When Au4Se4BrCl3 (space group P1) is calculated with HSE06+D3(BJ), the ΔEf is -0.17 eV atom⁻¹.

We ran SCAN+rVV10 on Al4AsS3 (space group No. 139) and found that its mean atomic volume is 17.1 Å3/atom.

When yttrium manganese silicide (YMn2Si2) (space group No. 69) is calculated with HISS, the calculated energy gap is 0.00 eV.

When Y3CoAl3Sn2 intermetallic (space group No. 189) is calculated with PBEsol, the bulk modulus is 86 GPa.

We ran r2SCAN+D3(BJ) on ZrSnSe4 (space group P-1) and found that its mean atomic volume is 26.1 Å3/atom.

When TaIr2Cu intermetallic (space group No. 139) is calculated with PET-MAD-S 1.6 (machine-learned potential), the second-order elastic constant C44 is 129.2 GPa, the Hill-averaged Poisson ratio is 0.337, the longitudinal sound speed in the polycrystalline material is 4.403 km s⁻¹, the transverse sound velocity vt of the polycrystalline aggregate is 2.182 km s⁻¹ and the Debye temperature from elastic wave velocities is 298.4 K.

We ran LDA on ScCuPb intermetallic (space group No. 216) (lattice fixed to that of ScAuPb) and found that its density of states within about 0.2 eV of the Fermi energy is 0.191 states/eV per atom and its mean Fermi speed is 3.815 10⁵ m/s.

When BeMgGe2As4 (space group No. 82) is calculated with r2SCAN (remark: without LO-TO splitting), the highest-frequency Γ mode without LO–TO splitting is 475 cm-1.

We ran PBEsol on ordered Mg0.5Hg0.25Zn0.25S (space group No. 160) and found that its ΔEf is -0.94 eV atom⁻¹.

When BP (boron phosphide) (space group No. 194) is calculated with rSCAN (remark: doubtful: it includes the strain energy of another functional's geometry), the energy relative to zinc blende is 1332 meV/atom.

We ran r2SCAN on rubidium indium sulfide (RbInS2) (space group No. 166) and found that its mean atomic volume is 25.4 Å3/atom. Experiment gives RbInS2 (C2/c) a volume of 29.33 Å³/atom (diffraction).

We ran PBEsol on potassium tin magnesium telluride (K2SnMg2Te4) (space group No. 12) and found that its conduction-band effective mass is 0.44 m0.

When Y3NiCu2Al3 intermetallic (space group No. 189) is calculated with vdW-DF-cx, the density of states within about 0.2 eV of the Fermi energy is 0.792 states/eV per atom.

When ordered GaP0.25As0.5Sb0.25 (space group No. 82) (under uniaxial strain of -3% in the [110] direction, other dimensions fixed) is calculated with SevenNet-0 (machine-learned potential), the ΔE vs. the undeformed cell is 6.226 meV/atom and the uniaxial stress σ (positive in tension) is -2.812 GPa.

We ran r2SCAN on ScMoFe4 (space group F-43m) (remark: doubtful; without LO-TO splitting) and found that its highest-frequency Γ mode without LO–TO splitting is 383 cm-1.

When InAlN2 (space group P3m1) is calculated with HSE06@PBE, the calculated energy gap is 2.05 eV. As measured, Al0.5In0.5N (alloy, wurtzite, P63mc) has an optical gap of 2.56 eV (film, sputtered on sapphire, degenerate n-type 10^20-10^21 cm-3, Burstein-Moss shifted).

We ran SCAN on Ca2BaPAs (space group No. 99) and found that its mean atomic volume is 36.2 Å3/atom.

When yttrium gallium aluminum nitride (YGaAl2N4) (space group No. 25) (lattice fixed to that of ScGaAl2N4) is calculated with DD-r2SCANH, the calculated lowest direct band-gap energy E_dir is 4.281 eV.

When ordered TiI0.5Cl0.5Br2 (space group No. 6) is calculated with rVV10 (remark: without LO-TO splitting), the highest-frequency Γ mode without LO–TO splitting is 328 cm-1.

When Ge4Sn2S4TeSe (space group No. 8) ((001) in-plane biaxial strain of -1.5%) is calculated with PBEsol, the unit-cell edge length a is 20.77 angstrom, the cell parameter along the b axis is 3.884 angstrom, the c lattice constant is 6.874 angstrom, the ρ_calc is 5.471 g/cm3, the mean nearest-neighbour distance is 2.667 angstrom and the shortest Ge–neighbor distance in the first coordination shell is 2.583 angstrom.

We ran BEEF-vdW on Fe4Ca2B4ON (space group No. 65) and found that its net magnetic moment μ is 0.41 μB/atom.

We ran SOGGA on ordered CuZn2Ge0.5Si0.5 (space group No. 187) and found that its ΔEf is 0.10 eV atom⁻¹.

We ran LAK on HfIrAl intermetallic (space group No. 216) and found that its density of states within about 0.2 eV of the Fermi energy is 1.632 states/eV per atom and its mean Fermi speed is 2.079 10⁵ m/s.

When CaRu3B2 (space group P6/mmm) is calculated with LDA, the ΔEf is -0.26 eV atom⁻¹.